* Cs$_{2}$CeInCl$_{6}$ (cesium cerium indium chloride) (Fm-3m): r²SCAN calculated E$_{g}$^dir 1.16 eV
* sodium chloride (P6$_{3}$/mmc): PBE calculated E$_{g}$^dir 4.74 eV; vs experimental value: NaCl (Fm-3m): band gap = 8.97 eV
* K2ThI6 (P-31m): HSE06 calculated E$_{g}$^dir 4.34 eV
* InAlP$_{2}$ (indium aluminum phosphide) (P-4m2): r2SCANh calculated E$_{g}$^dir 2.60 eV, mass per unit volume 3.70 g cm⁻³, energy above the convex hull of competing phases 15 meV atom⁻¹; vs experimental value: Al0.5In0.5P (alloy, F-43m): smallest direct gap = 2.69 eV (film, 5 K)
* Ag$_{3}$AsSe$_{3}$ (R3c): HSE06 calculated E$_{g}$^dir 1.87 eV
* Sc$_{6}$TeO$_{12}$ (R-3): HSE06 calculated E$_{g}$^dir 5.41 eV
* gold(I) chloride (Cmcm): HSE06 calculated E$_{g}$^dir 3.53 eV
* lead(II) oxide (Pmn2$_{1}$): HSE06 calculated E$_{g}$^dir 2.71 eV; vs experimental value: PbO (P4/nmm): smallest direct gap = 2.84 eV (300 K, optical absorption)
* Nd$_{2}$SiO$_{4}$S (P2/c): PBE (remark: 4f levels left out) calculated E$_{g}$^dir 2.52 eV
* In$_{2}$CuAsTe$_{2}$ (I-4m2): HSE06 calculated E$_{g}$^dir 0.60 eV, mass per unit volume 5.78 g cm⁻³, energy above the convex hull of competing phases 2 meV atom⁻¹
* cesium perchlorate (R3m): HSE06 calculated E$_{g}$^dir 7.37 eV, mass per unit volume 3.18 g cm⁻³, energy above the convex hull of competing phases 99 meV atom⁻¹; vs experimental value: CsClO4 (orthorhombic, Pnma): density = 3.327 g/cm³ (277 K)
* Ni$_{3}$NaO$_{6}$Br (P1): r2SCAN+rVV10 calculated E$_{g}$^dir 0.67 eV
* Cs$_{4}$Sn$_{2}$S$_{5}$ (cesium tin sulfide) (Cm): HSE06 calculated E$_{g}$^dir 3.23 eV
* BaHgSe2 (Pmc21): HSEsol calculated E$_{g}$^dir 1.59 eV, calculated band gap in the presence of spin-orbit coupling 1.44 eV, mass per unit volume 6.76 g cm⁻³, energy above the convex hull of competing phases -8 meV atom⁻¹; vs experimental value: band gap = 1.56 eV (optical diffuse reflectance spectroscopy)
* gold(I) bromide (Cmme): r2SCAN+D4 calculated E$_{g}$^dir 2.15 eV
* RbK5O3 (I-4m2): HSE06 calculated E$_{g}$^dir 1.80 eV
* PbMgF$_{6}$ (lead magnesium fluoride) (R-3): HSE06 calculated E$_{g}$^dir 5.49 eV
* AgHg$_{2}$GaF$_{6}$ (silver mercury gallium fluoride) (P-1): HSE06 calculated E$_{g}$^dir 3.10 eV
* Bi2ThO4F2 (I4/mmm): HSE06 calculated E$_{g}$^dir 4.43 eV
* sodium bismuth fluoride (Pmmn): HSE06 calculated E$_{g}$^dir 6.25 eV, mass per unit volume 5.57 g cm⁻³
* NaBi3O6 (C2/m): HSE06 calculated E$_{g}$^dir 2.54 eV
* KCr2OsO6 (C2221): r²SCAN calculated E$_{g}$^dir 1.16 eV
* lanthanum dioxymonocyanamide (C2/m): r²SCAN calculated E$_{g}$^dir 3.82 eV
* stannite copper cadmium germanium selenide (I-42m): HSE06 calculated E$_{g}$^dir 0.85 eV; vs experimental value: band gap = 1.2 eV (tetragonal stannite, single crystal, 300 K, optical absorption)
* IrAsTe (Pmn21): HSE06 calculated E$_{g}$^dir 2.01 eV
* RbLa$_{2}$CuS$_{6}$ (rubidium lanthanum copper sulfide) (Imm2): HSE06 calculated E$_{g}$^dir 1.74 eV
* InNaPo$_{2}$ (I-42d): r2SCAN+rVV10 calculated E$_{g}$^dir 0.82 eV
* BaCo2O4 (P21/m): HSE06 calculated E$_{g}$^dir 4.06 eV, mass per unit volume 6.21 g cm⁻³
* Na3RhF6 (Fddd): r²SCAN calculated E$_{g}$^dir 2.52 eV
* LuCN$_{2}$F (Pmmm): HSE06 calculated E$_{g}$^dir 5.11 eV, mass per unit volume 4.73 g cm⁻³, energy above the convex hull of competing phases 21 meV atom⁻¹
* BeB$_{2}$S$_{4}$ (I-4): HSE06 calculated E$_{g}$^dir 3.30 eV
* K-Ca-Bi compound KCaBi (F-43m): HSE06 calculated E$_{g}$^dir 1.55 eV